{"formula": "In2Ga3As5", "sg": "R3m", "case": "(11-20) surface, 8.2 Å film", "xc": "r2SCAN+D3(BJ)", "CBM depth below vacuum [eV]": 3.9}
{"formula": "cubic tin diselenide", "sg": "Fd-3m, #227", "xc": "PBE", "Hill shear modulus [GPa]": 19.00, "Hill Young's modulus E_H [GPa]": 47.19, "elastic stiffness coefficient c11 [GPa]": 48.08, "elastic stiffness coefficient c12 [GPa]": 21.70, "elastic stiffness coefficient c44 [GPa]": 24.26, "Poisson's ratio ν_H in the Hill approximation": 0.242}
{"formula": "monoclinic Ga4PAsSb2", "sg": "Cm, #8", "case": "(010) slab, slab thickness = 8.3 Å", "xc": "PBEsol", "surface energy γ [J/m²]": 0.6}
{"formula": "monoclinic CuAl7", "sg": "P2/m, #10", "case": "neutral Cu_Al defect (site 5 of 5), 32-atom supercell", "xc": "PBE", "DOS near E_F (about ±0.4 eV) [states/eV per atom]": 0.375}
{"formula": "GaAlPSb", "case": "film with its surfaces parallel to the (11-20) planes, ca. 8 Å thick, in the ordered crystal's own setting, outermost Sb sites occupied by N", "xc": "PBE", "E_vac − E_VBM [eV]": 5.2}
{"formula": "rhombohedral Sb2SeTe2", "sg": "R3m, #160", "xc": "PBE+D3(BJ)", "cell parameter a [Å]": 4.195, "c-axis lattice parameter [Å]": 29.06, "mass density [g/cc]": 6.498, "mean nearest-neighbour distance [Å]": 2.953, "average interlayer spacing [Å]": 9.687}
{"formula": "niobium", "xc": "PBE", "DOS near E_F (about ±0.4 eV) [states/eV per atom]": 1.388, "direction-averaged Drude plasma frequency [eV]": 9.097, "product of resistivity and electron mean free path, averaged over directions [10⁻¹⁶ Ω m²]": 3.958, "experimental value": "plasma energy = 7.91 eV (from infrared Drude fit, optical), product of resistivity and mean free path = 3.72 10⁻¹⁶ Ω m² (the material constant of Mayadas et al.)"}
{"formula": "monoclinic Si5GeN8", "sg": "Pm, #6", "xc": "HSE06@PBE", "calculated widest gap in the density of states around E_F [eV]": 5.636, "calculated HOMO-LUMO gap [eV]": 5.636}
{"formula": "orthorhombic CuTaS3", "sg": "Pnma, #62", "case": "(001) slab, slab thickness = 5.8 Å", "xc": "HSE06", "E_vac − E_VBM [eV]": 6.1}
{"formula": "trigonal HfPt3Se4Te4", "sg": "P3m1, #156", "case": "two-dimensional structure, 1 layer thick", "xc": "r2SCAN+D3(BJ)", "ΔE_f [eV per atom]": -0.5}
{"formula": "cubic nickel ditelluride", "sg": "Pa-3, #205", "case": "Co_Ni defect, substituted fraction x = 1/8", "xc": "PBE", "remark": "doubtful: it includes the strain energy of another functional's geometry", "ΔE_sub [eV]": 0.2}
{"formula": "monoclinic Si7Ge3CSn3", "sg": "Cm, #8", "xc": "PET-MAD-S 1.6 (machine-learned potential)", "volume [Å³ per atom]": 22}